W2MoSnC4 (P3m1) by r2SCAN => mass density 9.904 g cm⁻³, average nearest-neighbour interatomic distance 2.068 Å, lattice parameter along the a axis 3.544 Å, lattice parameter c 9.714 Å, ⟨d⟩ from the Sn site to its 4 NNs 2.186 Å
Ba4SbICl4 (Cm) by PBEsol (remark: doubtful) => m_h* (harmonic average over directions) 1.679 m_e
rhombohedral SrRhF6 (R-3) by HSE06 (remark: doubtful: it relaxed to a cell whose proportions differ from the given one's by over 8%) => volume 18.2 Å^3/atom
tetragonal TaFeRh2 (P4/mmm), in the unit cell of TaRuRh2 by PBEsol+SOC => DOS within ~0.2 eV of E_F 0.949 states/eV per atom, maximum spin magnetic moment on a single atom 1.990 μ_B, maximum magnitude of the site-projected orbital moment 0.083 μ_B
Zr6NiIn2 (P-62m) by HSE12 => DOS within ~0.4 eV of E_F 0.745 states/eV per atom
NbW2MoB4 (Amm2) by PET-MAD-S 1.6 (machine-learned potential) => heat of formation -0.56 eV per atom
hexagonal Ba4CuAu3 (P-6m2) by HSE06 => volume 40.8 Å^3/atom
cubic Fe2CoSn (F-43m) by r2SCAN => DOS within ~0.2 eV of E_F 0.819 states/eV per atom, Fermi-surface average of v_F 3.205 10⁵ m/s, near-E_F spin polarization -57.90 %, maximum spin magnetic moment on a single atom 2.950 μ_B
monoclinic In3Ga3Sb2P4 (Cm), biaxially strained by -0.8% in the (001) plane by r2SCAN+SOC => calculated minimum direct band gap 0.372 eV
cubic MgYZnGa (F-43m), in the unit cell of MgYAuGa by PBEsol => frequency of the lowest Γ-point optical mode (negative values denote imaginary frequencies) 121.2 1/cm, λ_ep 0.290, average distance an electron travels between collisions at 300 K 12.36 nm
monoclinic Mo2S2SeTe (Cm), biaxially strained by +2% in the (100) plane by r2SCAN+D3(BJ) (remark: without LO-TO splitting) => highest-frequency Γ mode without LO–TO splitting 422 1/cm
cubic ScOF (F-43m) by PET-OMat-S (machine-learned potential) (remark: without LO-TO splitting) => highest-frequency Γ mode without LO–TO splitting 450 1/cm
CuSiO3 (Pmma), -1.5% uniaxial strain along [010] by r2SCAN+rVV10 (remark: not the ground state) => calculated band gap 1.30 eV [experiment: unstrained CuSiO3 (dehydrated dioptase, R-3): band gap 3.52 eV (powder, 300 K, UV-VIS reflectance)]
trigonal Pb2SnSTe2 (P3m1), P = 3 GPa by CHGNet 0.3.0 (machine-learned potential) => frequency of the lowest Γ-point optical mode (negative values denote imaginary frequencies) 27.50 1/cm
orthorhombic NbPt (Pmma), +1.6% axial strain along [001] at fixed cross-section by SevenNet-0 (machine-learned potential) (remark: without LO-TO splitting) => highest-frequency Γ mode without LO–TO splitting 178 1/cm
tetragonal Y3PdAg2 (P4/mmm) by HSE06 => volume 23.3 Å^3/atom